compound & symmetry & system & method & remark & result & observed \\
\hline
gamma-CuI & - & - & revPBE+D3 & - & static εr 7.3 & static permittivity = 6.5 \\
monoclinic Rb3Nb2AsSe11 & Cc, No. 9 & on the r2SCAN+rVV10 structure & PBE0 & - & computed band gap Eg 2.63 eV & - \\
rock-salt BaS & Fm-3m & - & HSE06+D3 & - & elastic constant C33 114 GPa; elastic constant C44 18.4 GPa; elastic constant C66 18.4 GPa & - \\
alpha-YAl3 & - & - & MS2 & - & length of lattice vector a 6.284 Å; cell length c 4.545 Å & a = 6.276, c = 4.582 Å \\
monoclinic Ba6BiB3S12 & P21/c, No. 14 & - & PBE0 & - & length of lattice vector a 12.999 Å; b 21.177 Å; cell length c 8.503 Å; angle between the a and c axes 102.04 ° & - \\
spinel CdCr2Se4 & Fd-3m & - & r²SCAN+rVV10 & - & bulk modulus B0 76 GPa & bulk modulus = 81 GPa (powder, 300 K, synchrotron XRD in helium) \\
orthorhombic Al2W3O12 & Pbcn, No. 60 & - & PBEsol & - & ΔEf -2.44 eV per atom & - \\
CdI2-type MgI2 & - & - & r2SCAN & - & ΔEf -1.23 eV per atom & formation enthalpy = -366.94 kJ/mol (single crystal, 298.15 K, solution calorimetry) \\
chalcopyrite CuGaS2 & - & on the r2SCAN structure & HLE17 & - & computed min. direct gap 1.47 eV & band gap = 2.38 eV (chalcopyrite, 298 K) \\
cubic Cs2NaFeCl6 & - & - & HSEsol & - & computed band gap Eg 3.10 eV & band gap = 2.48 eV (cubic ordered double perovskite, single crystal, 90 K, optical absorption) \\
monoclinic ZrS3 & P21/m, No. 11 & - & r2SCAN & the highest polar mode's & zone-center TO phonon frequency 538 cm⁻¹ & - \\
NaYTe4O10 & P42/nbc & - & vdW-DF3-opt2 & - & length of lattice vector a 8.931 Å; cell length c 13.454 Å & a = 8.934, c = 13.485 Å (298 K, diffraction) \\
orthoferrite TbFeO3 & - & - & PBE & of the electrons alone, at long wavelengths & refractive index 3.38; linear birefringence 0.201 & - \\
cubic GaV4S8 & F-43m, No. 216 & - & PBE & - & elastic constant C33 124 GPa; elastic constant C44 52.4 GPa; elastic constant C66 52.4 GPa & - \\
η-Ti4Ni2O & - & - & BLYP & in its own antiferromagnetic order & net magnetic moment μ 0.00 Bohr magnetons per atom & - \\
orthorhombic KGaSnSe4 & I222, No. 23 & on the r2SCAN+rVV10 structure & evGW0 & - & computed band gap Eg 3.47 eV & KGaSnSe4 (γ, cubic, Pa-3): band gap = 2.1 eV \\
orpiment (As2S3) & - & - & MS2 & - & V/N 26.1 Å3/atom & volume = 23.38 Å³/atom (diffraction) \\
half-Heusler LaPdBi & - & - & vdW-DF2 & - & V/N 30.9 Å3/atom & - \\
Cr2O3 & R-3c & - & revPBE & - & spin magnetic moment μS on the chromium atom 2.28 μB & ordered moment = 2.8 μB (corundum, for Cr, neutron diffraction) \\
triclinic NaYbP2S6 & P-1, No. 2 & - & r²SCAN, corrected for spin-orbit coupling & - & ΔEf -0.99 eV per atom & - \\
CrB-type YSi & - & - & r²SCAN+D3 & - & length of lattice vector a 4.265 Å; b 10.507 Å; cell length c 3.821 Å & a = 4.251, b = 10.526, c = 3.826 Å (on the paper's own axes) \\
hcp Sc & P63/mmc & - & r²SCAN+rVV10 & - & V/N 24.7 Å3/atom & volume = 25.00 Å³/atom (diffraction) \\
scheelite-type BaWO4 & I41/a, No. 88 & - & PBE+D3 & - & G_iso 25.3 GPa; isotropic modulus of elasticity E 66.6 GPa; ν (polycrystalline) 0.315; elastic constant C11 94.3 GPa; elastic constant C12 53.2 GPa; elastic constant C13 41.8 GPa & - \\
L12 ScAl3 & Pm-3m, No. 221 & - & r²SCAN+rVV10 & - & V/N 17.0 Å3/atom & - \\